Computed values

Within vdW-DF2, Al3InN2As2 (space group P3m1) (under biaxial strain of -1% in the (11-20) plane) is found to have a DOS within ~0.2 eV of EF of 0.078 states/eV per atom, an E_strain of 1.659 meV per atom and a mean biaxial stress (tension positive) of -1.433 GPa.

Within DFT (PBEsol), L12 SnPd3 (space group Pm-3m) is found to have a cell volume per atom of 16 Å³/atom. Experiment gives SnPd3 (Pm-3m) a volume of 15.61 Å³/atom (diffraction).

Hg2Zn3CdS5Se (space group Cm) (under biaxial strain of +2.4% in the (001) plane) was studied in hybrid DFT (HSE06), where its calculated smallest direct gap equals 1.372 eV, its E_strain equals 9.231 meV per atom and its mean biaxial stress (tension positive) equals 2.615 GPa.

Ba2AuO3 (space group Immm) was studied in DFT (PBEsol), where its formation energy from the elements equals -1.9 eV/atom.